Calculated properties

* Sc2S3 (Fddd), Cu on Sc's site: the study of a defect (r2SCAN, against HSE06's band edges) defect's formation energy in mid-gap, under the growth that favours it 1.33 eV
* In5As3Se3 (Cm): HSEsol volume 28.4 Å³ per atom
* NaGe3P3 (Pmc2_1): r2SCAN energy of formation -0.22 eV per atom
* ErAsSe (Pnma): r2SCAN (remark: 4f moments left out) net moment 0.00 μB per atom
* perovskite LuGaO3 (Pnma): r2SCAN density 9.12 g/cm³, energy above competing phases 35 meV/atom, cohesive energy 6.11 eV/atom [observed: LuGaO3 (phase not stated): density 8.8 g/cm³]
* Cu2O (Pn-3m): r2SCAN volume 12.8 Å³ per atom [observed: volume 12.97 Å³/atom (diffraction)]
* triclinic bismuth niobate, interstitial Bi (Bi_i): the study of a defect (r2SCAN, against HSE06's band edges) defect's formation energy in mid-gap, under the growth that favours it 2.51 eV, interstitial's formation energy in mid-gap, from its element 2.51 eV
* La4Pt2Bi (Cmcm): r2SCAN bulk modulus 58 GPa
* CrTi2O6 (C2/m): r2SCAN+U bulk modulus 223 GPa
* Sc2(CN2)3 (R-3c), interstitial Mg: r2SCAN (remark: with one Sc atom pushed out of its site, with the framework broken) binding energy of one added Mg atom -0.75 eV
* Ca5Rh14B10 (Fmmm), (013) slab: r2SCAN surface energy 1.93 J/m²
* La4BiS3 (I4/mmm): r2SCAN+rVV10 density 6.33 g/cm³, energy above competing phases 118 meV/atom, cohesive energy 5.64 eV/atom, states at Fermi level 0.55 per eV per atom
* Al4Sb3As (P-43m), Co substituting for Al (CoAl): the study of a defect (r2SCAN+rVV10, against HSE06's band edges) defect's formation energy in mid-gap, under the growth that favours it 1.84 eV
* UMoSi (Pnma), (112) slab: RPBE adsorption energy of H by RPBE -0.82 eV
* ZrNbNi6 (P-6m2), (0001) surface, no spin: r2SCAN surface energy 2.19 J/m²
* AgCuTiTe3 (C2/m): HSE06 net moment 0.00 μB per atom
* Gd4Si3S12 (P2_1/c), (11-2) slab: r2SCAN (remark: perhaps lowered by a distortion) surface energy 0.50 J/m²
* antiperovskite trisodium oxybromide: derived from HSE06, and from the study of self-trapping (r2SCAN, with the carrier's self-interaction removed), with any spin-orbit correction calculated band gap, with any spin-orbit shift, less the depth of the self-trapped hole's level 1.84 eV
* copper cadmium germanium sulfide (Cu2CdGeS4) (Pc): r2SCAN+rVV10 shear modulus 29 GPa, Young's modulus 77 GPa
* CaLaCrMoO6 (Pc), (010) slab: PET-MAD, on structures that it relaxed and DFT didn't (remark: on (010), C next to Cr, H to Cr and O) barrier to splitting gaseous CH4 by a learned potential, which relaxed the structures 1.05 eV, barrier to splitting adsorbed CH4 by a learned potential, which relaxed the structures 1.42 eV, transition-state energy for splitting CH4 by a learned potential, which relaxed the structures 1.05 eV
* KV3O7 (C2/m): r2SCAN bulk modulus 73 GPa
* Sr8Mn4SnGe7O4S24 (Cm): r2SCAN bulk modulus 45 GPa
* Mn16Rh15HgSi16 (Cm): r2SCAN calculated band gap 0.00 eV
* CaBi4O9 (P2/c), (11-1) slab: r2SCAN surface energy 0.59 J/m²